C4H3NO3 (P21/c): calculated and measured properties

Volume
- calculated, r2SCAN+rVV10: 9.46 Å³/atom
- expt.: 9.94 Å³/atom (150 K, diffraction)